DFT-HSE06 predicts that cinnabar-type mercury telluride has a calculated Eg (direct) of 0.958 eV. When HgTe (F-43m) is measured, the band gap is 0 eV (a semimetal, at an unstated temperature). optB86b-vdW gives an isolated sheet of tungsten diselenide (strained +4% along both in-plane axes) a calculated bandgap energy of 1.14 eV. MACE-MPA-0 (machine-learned potential) predicts that tetragonal ScYAl₂O₆ (P4/mmm, no. 123) has a stiffness matrix element C44 of 103.1 GPa. MACE-MPA-0 (machine-learned potential) predicts that monoclinic Ge₂Sb₂Se₅ (Cm, no. 8) (+1.6% biaxial strain parallel to (010), zero out-of-plane strain) has a strain-induced change in total energy of 10.25 meV atom⁻¹ and an average in-plane stress (tensile positive) of 0.934 GPa. CHGNet 0.3.0 (machine-learned potential) gives hexagonal PdCd (P6̄m2, no. 187) (at the lattice parameters of AgCd) a shear modulus (VRH average) of 3.23 GPa, a Hill-averaged Young's modulus of 9.49 GPa, a stiffness matrix element C11 of 58.93 GPa, a stiffness matrix element C12 of 45.19 GPa, a stiffness matrix element C13 of 44.05 GPa and a stiffness matrix element C33 of 74.69 GPa. PBE+D3(BJ) predicts that In2SSe2 (P3m1) (at 6 GPa) has an a of 3.817 angstrom, a c-axis lattice parameter of 8.648 angstrom, a crystallographic density Dx of 6.384 g/cm³, a mean nearest-neighbour (NN) spacing of 2.618 angstrom, a smallest first-neighbour distance of indium of 2.513 angstrom and a longest In bond length in the first coordination shell of 2.853 angstrom. PET-MAD-S 1.6+D3(BJ) (machine-learned potential) gives Zn2NCl (P3m1) a shear modulus (VRH average) of 32.50 GPa, a Hill-averaged Young's modulus of 82.33 GPa, a stiffness matrix element C11 of 159.1 GPa, a stiffness matrix element C12 of 67.64 GPa, a stiffness matrix element C13 of 14.80 GPa and a stiffness matrix element C33 of 75.28 GPa. DFT-PBE predicts that rhombohedral ZrSn₃S₈ (R3̄m, no. 166) has a directionally averaged hole effective mass (harmonic mean) of 0.990 m0. PET-OMat-S+D3(BJ) (machine-learned potential) gives rhombohedral Cs₄CdAsP (R3m, no. 160) a shear modulus (VRH average) of 6.45 GPa, a Hill-averaged Young's modulus of 16.60 GPa, a stiffness matrix element C11 of 22.06 GPa, a stiffness matrix element C12 of 9.13 GPa, a stiffness matrix element C13 of 6.68 GPa and a stiffness matrix element C33 of 28.31 GPa. DFT-PBE gives YCoPb5 (P4/mmm) a crystallographic density Dx of 10.43 g/cm³, a mean nearest-neighbour (NN) spacing of 3.036 angstrom, an a of 4.826 angstrom, a c-axis lattice parameter of 8.090 angstrom and an average distance from the Pb site to the atoms in its nearest-neighbour shell of 3.207 angstrom. DFT-PBE gives orthorhombic NaLiBi₂O₆ (Cmmm, no. 65) a calculated bandgap energy of 0.00 eV. GFN1-xTB (tight binding) predicts that rhombohedral VTiCN (R3m, no. 160) (uniaxially strained by +2.4% along [0001], zero transverse strain) has a strain-induced change in total energy of 5.560 meV atom⁻¹ and a uniaxial stress (tension positive) of 7.968 GPa. HSE06@PBE gives trigonal Mg₂Hg₄S₅Se (P3m1, no. 156) a calculated Eg (direct) of 0.957 eV. DFT-PBEsol predicts that orthorhombic KLaTi₂O₆ (Amm2, no. 38) has an E_f of -3.14 eV/atom. DFT-PBE gives an isolated sheet of NbSSe (remark: doubtful) a work function of 5.92 eV. DFT-r2SCAN gives an isolated sheet of TiSSe (in-plane uniaxial ε = +3%, ⊥ shortest lattice translation, other dimensions kept constant) a strain-induced change in total energy of 5.858 meV atom⁻¹ and a uniaxial membrane stress (negative in compression) of 2.129 N/m.